Ga2 Hf1 Sc1 Ta2 in Imma, orthorhombic | SG4 | average volume per atom: 18.6 Å³/atom
BiSbTe2S in P2/m | PET-MAD-S 1.6+D3(BJ) (machine-learned potential) | average volume per atom: 30.7 Å³/atom
Ag2 Al3 Cu1 in P3m1, trigonal | r2SCAN meta-GGA | average volume per atom: 15.5 Å³/atom
ZnSnF6 in R-3, -3% biaxial strain in the (0001) plane | DFT (PBEsol) | average volume per atom: 13.1 Å³/atom; vs measured: unstrained ZnSnF6 (R-3): volume = 13.55 Å³/atom (diffraction)
Hf1 K2 Li2 Te4 in C222, orthorhombic | rev-vdW-DF2 | average volume per atom: 33.9 Å³/atom
Al1 In5 P6 in Pmm2, orthorhombic | PET-OMAD-S (machine-learned potential) | average volume per atom: 24.5 Å³/atom
Ge1 In1 Zn1 in P4/nmm, tetragonal | HSE06 hybrid DFT | average volume per atom: 20.7 Å³/atom
Al1 In4 N2 Sb3 in R3m, rhombohedral | r²SCAN+D3(BJ)-ATM | average volume per atom: 24.9 Å³/atom
Cu2ZnGeS3Te in Cm | r2SCAN meta-GGA | average volume per atom: 20.5 Å³/atom
Al2 In2 S1 Se3 in Cm, monoclinic | rVV10 | average volume per atom: 27.1 Å³/atom
Ge3 Sn1 in P3m1, trigonal, -2% [11-20] uniaxial strain | MACE-MPA-0 (machine-learned potential) | average volume per atom: 26.1 Å³/atom
WVSiGe3 in Amm2 | PET-OMat-S (machine-learned potential) | average volume per atom: 14.7 Å³/atom
Be2 Mg2 Se1 Te3 in P-4m2, tetragonal | DFT-LDA | average volume per atom: 24.9 Å³/atom
VPtGe in P21/m | PET-OMat-S (machine-learned potential) | average volume per atom: 14.8 Å³/atom
Cd1 Se4 Zn3 in P-4m2, tetragonal, -0.75% biaxial strain parallel to (110) | MS-PBEl | average volume per atom: 24.6 Å³/atom
trigonal silver fulminate (AgNCO) in R-3, at 8 GPa | r2SCAN meta-GGA | average volume per atom: 13.4 Å³/atom; vs measured: AgNCO (R-3) at ambient pressure: volume = 16.27 Å³/atom (diffraction)
Cu1 Pd2 V1 in P4/mmm, tetragonal | DFT (PBEsol) | average volume per atom: 13.3 Å³/atom
BeZnSe2 in R3m | DFT (PBEsol) (remark: doubtful: it relaxed to a cell whose proportions differ from the given one's by over 8%) | average volume per atom: 19.6 Å³/atom
Se3 W1 in Pm-3m, cubic, +2.4% biaxial strain parallel to (001) | r2SCAN meta-GGA | average volume per atom: 30.8 Å³/atom
Hf2 N1 Nb1 in Cmmm, orthorhombic | HISS | average volume per atom: 16.3 Å³/atom
Br6 Cs2 Ti1 in Fm-3m, cubic | PET-OMat-S+D3(BJ) (machine-learned potential) | average volume per atom: 34.2 Å³/atom
Ca1 In2 O1 S3 in Cm, monoclinic | HSE06 hybrid DFT | average volume per atom: 21.2 Å³/atom
BeO in F-43m | HSE06 hybrid DFT | average volume per atom: 6.8 Å³/atom; vs measured: BeO (P63mc): volume = 6.90 Å³/atom (diffraction)
F4 Li1 Rh1 in Cmmm, orthorhombic, +2.4% [010] uniaxial strain | Hartree-Fock+SOC | average volume per atom: 11.8 Å³/atom